At the PBEsol level, orthorhombic NiSi in #59 (under uniaxial strain of +0.5% in the [010] direction) shows a V/N of 11.3 Å³ per atom. Measurements on unstrained NiSi (Pnma) find a volume of 12.10 Å³/atom (diffraction).